According to r2SCAN+rVV10, TlAgSeS (space group I212121) has an average volume per atom of 26.8 Å³ per atom.

At the r2SCAN+rVV10 shifted to the HSE06 gap level, PtGe2Te2S2 (space group C2/m) shows a refractive index (589 nm, 40° from c) of 4.11, an index of refraction along b at a wavelength of 589 nm of 4.73 and a principal refractive index at 589 nm (12° from a) of 6.05.

At the r2SCAN+U shifted to the HSE06 gap level, MnV5O12 (manganese vanadium oxide) (space group C2) shows a long-wavelength refractive index of 2.72, a clamped-ion dielectric permittivity ε(∞) of 7.37, a refractive index at 589 nm of 1.78, a long-wavelength Δn of 0.414, a birefringence (λ = 589 nm) of 0.386 and a direct-transition absorption onset at α = 1 × 10⁴ cm⁻¹ of 1.04 eV.

According to r2SCAN meta-GGA, Mg5Sb4 (magnesium antimonide) (space group Cmce) has an average volume per atom of 24.9 Å³ per atom.

At the r2SCAN meta-GGA level, the Co-Ni-Zn compound CoNi6Zn (space group P4/mmm) shows a single-crystal elastic constant C11 of 273 GPa, a single-crystal elastic constant C12 of 175 GPa, a single-crystal elastic constant C13 of 165 GPa, a single-crystal elastic constant C33 of 278 GPa, a single-crystal elastic constant C44 of 137 GPa and a single-crystal elastic constant C66 of 145 GPa.

According to r2SCAN+rVV10, K2Hf2S5 (potassium hafnium sulfide) (space group C2/c) has an occupation n_3p per K atom of 6.0, a barycentre of the filled part of the K 3p band referenced to the valence band edge E_v of -12.65 eV, an occupation n_5d per Hf atom of 2.6, an occupation n_3p per S atom of 4.8 and a barycentre of the filled part of the S 3p band referenced to the valence band edge E_v of -1.72 eV.

According to r2SCAN meta-GGA, Sc4Pd15In (space group P4/mmm) has a ħω_p of 3.83 eV, a square root of the mean-square Fermi velocity of 3.75 ×10⁵ m/s, a ρ·λ of 14.6 ×10⁻¹⁶ Ω m², a minimum plasma energy ħω_p of 2.87 eV, a ħω_p (max) of 4.23 eV and a ρλ product along the best axis of 12.4 ×10⁻¹⁶ Ω m².

According to r2SCAN meta-GGA, the Ca-La-Zn-Ga compound Ca2LaZn2Ga2 (space group R-3m) has a shear modulus μ of 25.6 GPa, a Young's modulus of elasticity of 60.0 GPa, a Poisson coefficient of 0.17, a calculated density of 4.44 g/cm³, a hydrostatic bulk modulus of 21.5 GPa and a universal anisotropy index A^U of 3.8.

According to r2SCAN meta-GGA, Y4S3 (yttrium sulfide) (space group C2/m) has a Bader volume averaged over Y sites of 20.5 Å3 and a Bader volume averaged over S sites of 27.1 Å3.

According to r2SCAN meta-GGA, Pd3AuB (palladium gold boride) (space group Amm2) has an average Bader charge of Pd of -0.08 e, an average Bader charge of Au of -0.16 e and an average Bader charge of B of 0.40 e.

According to r2SCAN meta-GGA, TaMn2 (space group Fd-3m) (remark: metallic, and in good metals electrons carry most of the heat) has a bulk/shear modulus ratio of 1.35, a longitudinal wave speed c_L of 4.83 km/s, a transverse sound velocity of 2.95 km/s, a Debye velocity of 3.26 km/s, a Debye temperature (Θ_D) of 405 K and a minimal lattice thermal conductivity (k_min) of 1.0 W/m-K. In experiments on TaMn2 (P63/mmc), the Debye temperature is 370 K (polycrystal, calorimetric, low-temperature).

At the r2SCAN meta-GGA level, Sr2GaSi3 (strontium gallium silicide) (space group Pmm2) shows a volume-normalized absorption cross section of a small nanosphere in water (400–700 nm) of 17 μm²/μm³ and a volume-normalized absorption cross section of a small nanosphere in water (700–1350 nm) of 11 μm²/μm³.